Computed values

Q: What does rSCAN give for Ga2B2N3Sb [Amm2] (on the lattice of Al2B2N3Sb)?
A: The electronic density of states near the Fermi level (within about 0.2 eV) is 0.204 states/eV per atom.

Task: estimate the PBE result for HgCdSeTe [Amm2].
Answer: electronic density of states near the Fermi level (within about 0.2 eV) 0.223 states/eV per atom and average band velocity magnitude at EF 7.238 10⁵ m/s

Q: What does PBE give for chromium vanadate (CrVO₄) [Cmmm, orthorhombic]?
A: The formation energy from the elements is -2.16 eV/atom.

Task: estimate the PET-MAD-S 1.6 (machine-learned potential) result for alpha-titanium aluminum carbide 312 (under uniaxial strain of +1% in the [11-20] direction).
Answer: atomic volume 12.8 Å³ per atom

Task: estimate the PBE result for MgCdCu₄Si₂Se₈ [Pm, monoclinic] ((001) in-plane biaxial strain of +2%).
Answer: calculated band gap 0.63 eV

Task: estimate the MACE-MPA-0 (machine-learned potential) result for CdPbS₂ [P-4m2, tetragonal].
Answer: atomic volume 30.9 Å³ per atom

Q: What does PBE give for Ta₂VSi₆ [C222, orthorhombic] (remark: doubtful: it includes the strain energy of another functional's geometry)?
A: The formation energy from the elements is -0.45 eV/atom.

Q: What does LDA give for WMo₂N₃ [C2/m, monoclinic] (sheared by +3.6% between the [100] and [010] axes)?
A: The electronic density of states near the Fermi level (within about 0.4 eV) is 0.469 states/eV per atom.

Q: What does PBEsol give for CuGaSn [I4mm]?
A: The formation energy from the elements is 0.07 eV/atom.

Q: What does rev-vdW-DF2 give for manganese phosphorus trisulfide (MnPS₃) [C2/m, monoclinic] (uniaxial [100] strain of -4.5%, laterally clamped)?
A: The magnetic moment per atom is 0.00 μ_B/atom.

Task: estimate the LDA result for K₂IBr [P4/mmm, tetragonal].
Answer: calculated smallest direct gap 3.650 eV

When Ta2C (P-3m1) is measured, the volume is 13.77 Å³/atom (293 K, diffraction).
Task: estimate the PBE result for alpha-Ta2C [P-3m1].
Answer: atomic volume 13.9 Å³ per atom

Q: What does PBEsol give for LuIn₂Ga [P4/mmm, tetragonal] (remark: without LO-TO splitting)?
A: The top zone-centre optical mode is 155 1/cm.

Task: estimate the PBE result for CsRbSn₂I₆ [P4/mmm, tetragonal].
Answer: formation energy from the elements -1.04 eV/atom

Q: What does PBE give for Rb5Cl4I [P4/mmm] (at 0.5 GPa)?
A: The relative volume change is -3.954 %.

Task: estimate the MACE-MPA-0 (machine-learned potential) result for HfGe₂Si₃N₈ [C2, monoclinic] ((001) in-plane biaxial strain of -1%).
Answer: atomic volume 11.0 Å³ per atom

Q: What does PBEsol give for TaNbP₂ [Pmm2, orthorhombic] (under uniaxial strain of +2% in the [010] direction)?
A: The maximum first-shell Nb–neighbour separation r_max is 2.532 Å and the mean strain normal to the load axis is -0.629 %.

As measured, Al (Fm-3m) has a bulk modulus of 76 GPa (fcc).
Q: What does PBE give for fcc aluminum?
A: The K0 is 86 GPa.

Task: estimate the PBE result for Y4CdAs4S [R3m] (+1% uniaxial strain along [0001]).
Answer: calculated band gap 1.06 eV

Q: What does PBE give for GaVC₂ [P3m1, trigonal] (under uniaxial strain of -1.5% in the [0001] direction)?
A: The atomic volume is 12.1 Å³ per atom.

Q: What does CHGNet 0.3.0 (machine-learned potential) give for silica (SiO₂) [I4₁/amd, tetragonal] (at p = 9 GPa)?
A: The H − H(P3121) is 55.48 meV/atom.

In experiments on Be12Cr (I4/mmm), the saturation moment per atom is 0.023 μB (Mn12Th type).
Task: estimate the PBEsol result for Be₁₂Cr [I4/mmm, tetragonal].
Answer: magnetic moment per atom 0.11 μ_B/atom

Q: What does PBE0@PBE give for Cd₆Se₅Te [Cm, monoclinic] ((010) biaxial strain, ε∥ = +2.25%, ε⊥ = 0)?
A: The calculated band gap is 1.58 eV.

Task: estimate the PBEsol result for CaCo₂ZrO₆ [R32, rhombohedral] (at p = 4.5 GPa).
Answer: atomic volume 9.4 Å³ per atom